First-principles data

Calculations on Sn₄S₇Se (space group R3m) (under 6 GPa pressure) with PET-OMat-S (machine-learned potential) yield a cell volume per atom of 21.9 Å³ per atom.

With r²SCAN, we obtain for dipotassium cyanamide (K₂CN₂) (space group C2/m) a cell parameter a of 5.781 Å, a unit-cell parameter b of 5.687 Å, a c of 5.743 Å, a mass density of 2.193 g cm⁻³, an average nearest-neighbor distance of 1.853 Å and an average nearest-neighbor distance around C (CN = 2) of 1.236 Å. In the lab, it shows a = 5.762, b = 5.669, c = 5.756 Å (X-ray diffraction, on the paper's own axes).